First-principles data

R8 Ge in R-3 by DFT (PBE) => density of states within about 0.4 eV of the Fermi level 0.164 states/eV per atom
Ga2AlAsSb2 in P3m1, Sn substituting for Al, 1 in 4 by PBEsol+D3(BJ) => calculated gap between filled and empty levels 0.000 eV
CoNiCu(110) surface in I4mm, no. 107, film 7.0 angstroms in thickness by MACE-MPA-0 (machine-learned potential) => surface energy 2.04 J/m²
SnGeSi2O8 in C2, no. 5 by SevenNet-0+D3(BJ) (machine-learned potential) => bulk modulus 16 GPa
Bi3Te2S in P-3m1, neutral S interstitial, 36-atom cell, from the pure elements by DFT (LDA) (remark: doubtful: it includes the strain energy of another functional's geometry) => formation energy 0.78 eV
Mg2CdHg2S5(100) surface in I-4m2, no. 119, film 6.1 angstroms in thickness by DFT (LDA) (remark: doubtful: the cells may differ in a second way, such as a distortion that only some of them made, so their differences needn't come from the stated change) => ionization energy 5.88 eV
Ba4Si3GeO12 in P1, no. 1 by DFT (PBEsol) => density 4.640 g/cm³, mean distance to the nearest neighbour 1.841 Å, lattice constant a 4.565 Å, lattice constant b 5.611 Å, lattice constant c 12.55 Å, mean distance from Ge to its 4 nearest neighbours 1.766 Å
wurtzite SiGe in P63mc, (11-20) surface, 7.9 Å film, hydrogen-capped by HSE06@PBE => calculated band gap 2.32 eV; vs observed: Si0.5Ge0.5 (alloy, amorphous): optical gap = 1.45 eV (film, hydrogenated a-Si,Ge:H, about 50 at.% Ge, glow discharge, Tauc plot)
Ta2Nb4HgSn in Pm, no. 6 by DFT (PBE) => density of states within about 0.4 eV of the Fermi level 1.229 states/eV per atom, energy of mixing from Nb6HgSn and Ta6HgSn in the Pm-3 structure -1.812 meV/atom
ThCr4Al8 in I4/mmm, neutral Th-on-Al antisite (12-fold site), 26-atom cell, from the pure elements by DFT (r2SCAN) (remark: doubtful: it includes the strain energy of another functional's geometry) => formation energy 2.04 eV
HfSc3N4 in Pm-3m, no. 221 by DFT (PBE) => shear modulus (Hill average) 171.5 GPa, Young's modulus (Hill average) 408.1 GPa, highest zone-centre vibration of the computed cell 524.9 cm⁻¹, energy of mixing from HfN and ScN in the Fm-3m structure -74.01 meV/atom, Poisson's ratio (Hill average) 0.190, longitudinal speed of sound in a polycrystal 8.191 km/s
SiSSe, As(Se) defect in a sheet, substitution level 1/12 by PBE+D3(BJ) (remark: doubtful: it includes the strain energy of another functional's geometry) => substitution energy 1.78 eV
Ga8TeSSe6 in Cm, no. 8 by DFT (LDA) (remark: doubtful: it includes the strain energy of another functional's geometry) => formation energy -0.53 eV per atom
Ni2SeTe in R3m, no. 160, atomically thin sheet, 1-layer slab by optB88-vdW (remark: doubtful) => work function 5.04 eV
NbAs in I41md, (100) surface, 3.5 Å film by DFT (PBEsol) => calculated band gap 0.00 eV; vs observed: bulk NbAs (I41md): band gap = 0 eV (metallic, no gap)
NiTiO2Br2 in Pmm2, no. 25 by LDA+U => magnetic moment 0.33 μB per atom